Simulation summary

| Compound | Space group | System | Functional | Result | measured |
|---|---|---|---|---|---|
| KSnBiAs₂ | P3m1 | - | the learned potential PET-MAD | MLIP-only relaxed energy of the most stable alternative structure found minus that of the crystal -5 meV atom⁻¹ | - |
| tetragonal Na₃PS₄ | - | - | HSE | theoretical energy gap 3.37 eV | band gap = 4.05 eV (powder, UV-vis diffuse reflectance) |
| Re4Pt3 | P4/mmm | - | LDA | TDDFT absorption depth at 30.4 nm 16.9 nm; TDDFT absorption depth at 58.4 nm 4.3 nm; TDDFT reflectance at 30.4 nm 0.81 %; TDDFT reflectance at 58.4 nm 28.1 % | - |
| YCd₃ | Pm3̄m | - | r²SCAN | volume per atom 23.7 Å3/atom | YCd3 (Fm-3m): volume = 25.45 Å³/atom (diffraction) |
| LiSiON | P3m1 | - | r²SCAN | electron effective mass for density of states calculations 3.81 mₑ; smallest principal value of the conduction-band effective mass tensor 0.39 mₑ; electron effective mass in the heaviest direction 24.8 mₑ; CB to CB+1 separation ΔE at the CBM k-point 3.00 eV; hole DOS mass 9.38 mₑ; smallest principal effective mass of holes 2.76 mₑ | - |
| CaCuIn₂ | I4/mcm | - | r2SCAN+rVV10 | theoretical energy gap 0.00 eV | - |
| Li₄CdSb₂ | R3m | - | r2SCAN+rVV10 | volume per atom 20.4 Å3/atom | - |
| Li₂TlFeF₆ | R3̄ | - | r2SCAN+U | calculated density 4.78 g/cc; energy above the convex hull of competing phases 55 meV atom⁻¹ | - |
| Na₂TeO₃ | P2₁/c | - | r2SCAN+rVV10 | highest hole effective mass in any crystal direction 1.65 mₑ; energy separation to the next band at the valence band maximum 0.50 eV; smallest splitting between the lowest and next conduction bands near the conduction band minimum 0.00 eV; smallest energy separation to the next band among states near the valence band maximum 0.22 eV; abs(Ec↑ − Ec↓) 0.00 eV; depth of the highest opposite-spin valence state below the valence band maximum 0.00 eV | - |
| TlLaO₂ | R3̄m | - | HSE | theoretical smallest valence-to-conduction band separation at the same k-point 2.76 eV; calculated density 8.04 g/cc; energy above the convex hull of competing phases 129 meV atom⁻¹ | - |
| Li₂GeBr₄ | Pnma | - | r2SCAN+rVV10 | calculated density 3.74 g/cc; cohesive energy 3.09 eV atom⁻¹ | - |
| LiRhBeGe | F-43m | - | r²SCAN | net magnetic moment μ 0.00 Bohr magnetons per atom | - |
| BaP₄S | P2₁/m | - | r²SCAN | volume per atom 24.9 Å3/atom | - |
| Eu₃MgSi₂O₈ | P2₁/c | - | r²SCAN | calculated density 5.48 g/cc; energy above the convex hull of competing phases 49 meV atom⁻¹; cohesive energy 6.03 eV atom⁻¹; D(EF) 0.13 per eV per atom | - |
| DyPtGa | Pnma | - | a learned potential, quasi-harmonic to first order, on a structure that the potential relaxed and DFT didn't | MLIP-predicted c-axis CTE at 300 K 9.4 ppm/K | - |
| half-Heusler TiIrSb | - | - | r²SCAN | volume per atom 19.3 Å3/atom | - |
| KRu₂Ge₂ | Fddd | - | r²SCAN | mean absorption cross section per unit volume of a small sphere in water at wavelengths from 700 to 1350 nm 7.2 μm² per μm³; mean absorption cross section per unit volume of a small sphere in water at wavelengths from 400 to 700 nm 19.6 μm² per μm³ | - |
| Pd₂Cu₂H | P4/mmm | - | HSE06, intrinsic part, bands filled at 300 K | HSE06 SHC 129 ħ/e S/cm; σSH (HSE06, spin ∥ spin current) 2 ħ/e S/cm | - |
| CsTa(PO₄)₂ | P3̄ | - | r2SCAN+rVV10 | formation energy -2.72 eV atom⁻¹ | - |
| Li₂Hg₂Al | R3̄m | - | r2SCAN, from the optical spectrum | Drude plasma frequency 6.61 eV | - |
| rhombohedral SrUO₄ | - | - | r²SCAN | net magnetic moment μ 0.00 Bohr magnetons per atom | - |
| B2 NiGa | Pm3̄m | - | r²SCAN | formation energy -0.36 eV atom⁻¹ | formation enthalpy = -89.7 kJ/mol, or -0.465 eV per atom (give or take 0.02, by high-temperature direct synthesis calorimetry) |
| YScB₄ | P6/mmm | - | isotropic Eliashberg theory in PBEsol | isotropic Migdal–Eliashberg critical temperature 0.2 K | - |
| NiAuCrS₃ | P3m1 | - | r²SCAN | maximum on-site magnetic moment 2.67 μ_B; saturation magnetic polarisation Js 0.00 T; energy of the lowest non-ferromagnetic order relative to the ferromagnetic state -22 meV per magnetic atom | - |
| Nb3B4 | Immm | - | linear response in r2SCAN | λep 0.35 | - |
| LiBeB₄N₅ | Cmcm | - | G0W0 with the Bethe-Salpeter equation (from r2SCAN) | lowest G₀W₀-BSE excitation energy at Q = 0 5.45 eV; theoretical exciton binding energy Eb accounted for in the optical band gap 0.82 eV | - |
| Na₂Pb₂Te₃ | R3̄m | - | HSE | theoretical smallest valence-to-conduction band separation at the same k-point 1.75 eV | - |
| rutile-type TaO₂ | - | type: anatase | the relaxation of a second structure type (r2SCAN) | change of volume to the anatase form 0.2 %; theoretical change of the functional's gap to the anatase form 0.00 eV | - |
| Na2TaVO6 | R3 | - | DD-r2SCANH with spin-orbit coupling | theoretical energy gap 3.83 eV | - |
| Bi₂OS₂ | P4/nmm | - | r2SCAN+rVV10 | highest hole effective mass in any crystal direction 15.79 mₑ; energy separation to the next band at the valence band maximum 0.14 eV; smallest splitting between the lowest and next conduction bands near the conduction band minimum 0.00 eV; smallest energy separation to the next band among states near the valence band maximum 0.00 eV; mean in-plane effective mass of holes mh* 0.14 mₑ | - |
| SbAsO₄ | P2₁/c | - | r²SCAN | calculated density 5.17 g/cc; cohesive energy 4.11 eV atom⁻¹ | - |
| NaLiNb₂O₆ | Pc | - | r2SCAN, of the electrons alone, at long wavelengths | real part of the refractive index 2.187; birefringence magnitude 0.088 | - |